Task: estimate the GGA-PBEsol result for Ti4AgCu3 (Amm2, #38) (-1% biaxial strain in the (001) plane).
Answer: cell parameter a 3.080 Å, unit-cell parameter b 6.188 Å, unit cell dimension c 12.06 Å, D_calc 7.078 g/cm3, mean nearest-neighbour distance 2.586 Å and minimum first-shell coordination distance d_min of Ag 2.647 Å

Q: What does PBE+U give for CsLiVO3 (Cmcm, #63)?
A: The cell parameter a is 5.520 Å, the unit-cell parameter b is 13.85 Å and the unit cell dimension c is 5.463 Å.

Q: What does GGA-PBE give for LiMg2 (P6_3/mmc, #194) (+2% uniaxial strain along [0001])?
A: The cell parameter a is 3.147 Å, the unit cell dimension c is 15.43 Å, the D_calc is 1.394 g/cm3, the mean nearest-neighbour distance is 3.109 Å, the minimum first-shell coordination distance d_min of Li is 3.109 Å and the longest center-to-vertex distance in the Li coordination polyhedron is 3.147 Å.

Task: estimate the r²SCAN result for Sr2MgGe2O7 (P-42_1m, #113) (-0.5% uniaxial strain along [001]).
Answer: cell parameter a 8.191 Å, unit cell dimension c 5.299 Å, D_calc 4.268 g/cm3, mean nearest-neighbour distance 1.902 Å, minimum first-shell coordination distance d_min of O 1.730 Å and longest center-to-vertex distance in the O coordination polyhedron 1.936 Å

Q: What does GGA-PBE give for Hf2TiN3 (Immm, #71) (+1.6% biaxial strain in the (001) plane)?
A: The cell parameter a is 3.208 Å, the unit-cell parameter b is 4.525 Å, the unit cell dimension c is 9.352 Å, the D_calc is 10.93 g/cm3, the mean nearest-neighbour distance is 2.228 Å and the minimum first-shell coordination distance d_min of Hf is 2.225 Å.

Task: estimate the GGA-PBE result for Sc4InAl2N7 (R3m, #160) (+0.75% uniaxial strain along [1-100]).
Answer: cell parameter a 3.160 Å, unit cell dimension c 53.32 Å, D_calc 4.850 g/cm3, mean nearest-neighbour distance 2.191 Å, minimum first-shell coordination distance d_min of N 2.132 Å and longest center-to-vertex distance in the N coordination polyhedron 2.312 Å

Q: What does GGA-PBEsol give for GaAl5P6 (Cm, #8)?
A: The cell parameter a is 16.84 Å, the unit-cell parameter b is 3.866 Å, the unit cell dimension c is 7.731 Å, the D_calc is 2.647 g/cm3, the mean nearest-neighbour distance is 2.366 Å and the β angle of the conventional unit cell is 103.3 °.

Experimentally, Bi4Se3 (R-3m) has a = 4.27, c = 39.9 Å (single crystal).
Q: What does rev-vdW-DF2 give for laitakarite (Bi4Se3)?
A: The cell parameter a is 4.302 Å, the unit cell dimension c is 40.20 Å, the D_calc is 8.293 g/cm3 and the mean nearest-neighbour distance is 2.977 Å.

Task: estimate the rVV10 result for GeAs2S2Te2 (R3m, #160) (at 1.5 GPa).
Answer: cell parameter a 3.932 Å, unit cell dimension c 37.95 Å, D_calc 5.312 g/cm3, mean nearest-neighbour distance 2.722 Å and average distance from the As site to its first coordination shell 2.759 Å

Q: What does GGA-PBE give for PbSiC2 (P3m1) (-1% biaxial strain in the (0001) plane)?
A: The cell parameter a is 3.373 Å, the unit cell dimension c is 5.725 Å, the D_calc is 7.635 g/cm3, the mean nearest-neighbour distance is 1.978 Å, the minimum first-shell coordination distance d_min of Pb is 2.186 Å and the longest center-to-vertex distance in the Pb coordination polyhedron is 2.324 Å.

Task: estimate the PBE+D3(BJ) result for ordered Sn0.75Si0.25Se2 (P-3m1, #164) (-1.5% biaxial strain in the (0001) plane).
Answer: cell parameter a 3.686 Å, unit cell dimension c 24.38 Å, D_calc 5.882 g/cm3, mean nearest-neighbour distance 2.650 Å, minimum first-shell coordination distance d_min of Se 2.540 Å and longest center-to-vertex distance in the Se coordination polyhedron 2.687 Å

Q: What does DFT-LDA give for SrFe2ZrO6 (P4/mmm, #123) (at 3 GPa)?
A: The cell parameter a is 3.643 Å, the unit cell dimension c is 7.339 Å, the D_calc is 6.590 g/cm3, the mean nearest-neighbour distance is 1.967 Å, the minimum first-shell coordination distance d_min of O is 1.824 Å and the longest center-to-vertex distance in the O coordination polyhedron is 1.847 Å.

Task: estimate the PBE+D3(BJ) result for W2Mo2Se5Te3 (P3m1, #156).
Answer: cell parameter a 3.359 Å, unit cell dimension c 26.26 Å, D_calc 8.655 g/cm3, mean nearest-neighbour distance 2.583 Å, minimum first-shell coordination distance d_min of Se 2.534 Å and longest center-to-vertex distance in the Se coordination polyhedron 2.552 Å

Experiment gives KCu2TaSe4 (Ama2) a = 7.662, b = 18.829, c = 5.66 Å (diffraction, on the paper's own axes).
Q: What does r²SCAN give for KCu2TaSe4 (Ama2, #40) (+2% biaxial strain in the (010) plane)?
A: The cell parameter a is 7.902 Å, the unit-cell parameter b is 18.83 Å, the unit cell dimension c is 5.791 Å, the D_calc is 5.110 g/cm3, the mean nearest-neighbour distance is 2.555 Å and the minimum first-shell coordination distance d_min of K is 3.440 Å.

Task: estimate the GGA-PBEsol result for Ca2MoFeSi2 (P-4m2, #115) (at 3 GPa).
Answer: cell parameter a 3.886 Å, unit cell dimension c 7.424 Å, D_calc 4.268 g/cm3, mean nearest-neighbour distance 2.625 Å, minimum first-shell coordination distance d_min of Ca 2.928 Å and longest center-to-vertex distance in the Ca coordination polyhedron 3.200 Å

Task: estimate the PBE+U result for Re6Co2PbO18 (R-3m, #166).
Answer: cell parameter a 10.63 Å and unit cell dimension c 11.34 Å

Task: estimate the GGA-PBEsol result for ordered Ge0.25Si0.75C (P3m1, #156) (-1% biaxial strain in the (0001) plane).
Answer: cell parameter a 3.083 Å, unit cell dimension c 10.22 Å, D_calc 4.044 g/cm3, mean nearest-neighbour distance 1.886 Å, minimum first-shell coordination distance d_min of Ge 1.918 Å and longest center-to-vertex distance in the Ge coordination polyhedron 1.986 Å

Q: What does PBE+U give for Sr2InMnO5 (Ima2, #46)?
A: The cell parameter a is 17.43 Å, the unit-cell parameter b is 5.484 Å and the unit cell dimension c is 5.427 Å.

Q: What does GGA-PBEsol give for HfTi2IrSi4 (Pm)?
A: The cell parameter a is 4.977 Å, the unit-cell parameter b is 3.779 Å, the unit cell dimension c is 6.278 Å, the D_calc is 8.141 g/cm3, the mean nearest-neighbour distance is 2.495 Å and the β angle of the conventional unit cell is 91.43 °.

Task: estimate the GGA-PBEsol result for a two-dimensional (2D) nanosheet of CrFeBr6 (remark: not the ground state).
Answer: cell parameter a 6.336 Å, mean nearest-neighbour distance 2.483 Å, thickness excluding van der Waals radii 2.880 Å, minimum first-shell coordination distance d_min of Fe 2.524 Å and longest center-to-vertex distance in the Fe coordination polyhedron 2.524 Å

Q: What does PBE+D3(BJ) give for WMo3S8 (Imm2) (+3% biaxial strain in the (010) plane)?
A: The cell parameter a is 3.244 Å, the unit-cell parameter b is 23.93 Å, the unit cell dimension c is 5.620 Å, the D_calc is 5.542 g/cm3, the mean nearest-neighbour distance is 2.421 Å and the minimum first-shell coordination distance d_min of Mo is 2.421 Å.

Q: What does GGA-PBE give for MnMoGe2 (P21) (-2% biaxial strain in the (001) plane)?
A: The cell parameter a is 4.835 Å, the unit-cell parameter b is 4.784 Å, the unit cell dimension c is 5.016 Å, the D_calc is 8.476 g/cm3, the mean nearest-neighbour distance is 2.475 Å and the minimum first-shell coordination distance d_min of Ge is 2.459 Å.

Measurements on HfGeO4 (I41/a) find a = 4.849 Å (scheelite, X-ray diffraction).
Q: What does r²SCAN give for HfGeO4 (I41/a)?
A: The cell parameter a is 4.847 Å, the unit cell dimension c is 10.48 Å, the D_calc is 8.503 g/cm3, the mean nearest-neighbour distance is 1.833 Å, the minimum first-shell coordination distance d_min of Hf is 2.119 Å and the longest center-to-vertex distance in the Hf coordination polyhedron is 2.248 Å.

Task: estimate the r²SCAN result for silver arsenide (Ag3As) (Pmm2, #25) (-1% biaxial strain in the (001) plane).
Answer: cell parameter a 2.958 Å, unit-cell parameter b 4.646 Å, unit cell dimension c 5.180 Å, D_calc 9.296 g/cm3, mean nearest-neighbour distance 2.856 Å and minimum first-shell coordination distance d_min of As 2.846 Å

As measured, CsI (CsCl type, Pm-3m) at ambient pressure has a = 4.567 Å (powder, 300 K, X-ray diffraction). As measured, CsI (Pm-3m) at ambient pressure has a density of 4.526 g/cm³ (given as specific gravity).
Q: What does r²SCAN give for CsCl-type cesium iodide (at 3 GPa)?
A: The cell parameter a is 4.372 Å, the D_calc is 5.164 g/cm3, the mean nearest-neighbour distance is 3.786 Å, the minimum first-shell coordination distance d_min of Cs is 3.786 Å, the longest center-to-vertex distance in the Cs coordination polyhedron is 3.786 Å and the volume change is -14.93 %.

Measurements on MnSb (P63/mmc) find a = 4.15, c = 5.78 Å (NiAs type) and a density of 6.9 g/cm³ (hexagonal, 298 K).
Task: estimate the r²SCAN result for NiAs-type MnSb (P63/mmc).
Answer: cell parameter a 4.150 Å, unit cell dimension c 5.806 Å, D_calc 6.777 g/cm3 and mean nearest-neighbour distance 2.801 Å

Q: What does PBE+U give for Li3Eu2NbC4 (C2/c)?
A: The cell parameter a is 11.99 Å, the unit-cell parameter b is 5.605 Å, the unit cell dimension c is 9.720 Å and the β angle of the conventional unit cell is 114.4 °.

Task: estimate the PBE+U result for Gd2NiP2 (P6_3/mmc, #194).
Answer: cell parameter a 3.982 Å and unit cell dimension c 14.44 Å

Q: What does GGA-PBEsol give for Na2PO8Cl (P3)?
A: The cell parameter a is 5.949 Å, the unit cell dimension c is 10.12 Å, the D_calc is 1.286 g/cm3 and the mean nearest-neighbour distance is 1.612 Å.

Experiment gives AlTaO4 (alumotantite, Pbcn) at ambient pressure a density of 7.47 g/cm³.
Q: What does GGA-PBEsol give for AlTaO4 (P-4m2) (at 4.5 GPa)?
A: The cell parameter a is 3.369 Å, the unit cell dimension c is 5.050 Å, the D_calc is 7.878 g/cm3 and the mean nearest-neighbour distance is 1.905 Å.

Task: estimate the GGA-PBEsol result for Al4PAs2Sb (Pmm2, #25) (+1% uniaxial strain along [001]).
Answer: cell parameter a 4.054 Å, unit-cell parameter b 4.055 Å, unit cell dimension c 11.59 Å, D_calc 3.578 g/cm3, mean nearest-neighbour distance 2.468 Å and minimum first-shell coordination distance d_min of Al 2.414 Å

Q: What does PBE+U give for VCr3F12 (I4/mmm, #139)?
A: The cell parameter a is 7.783 Å and the unit cell dimension c is 7.816 Å.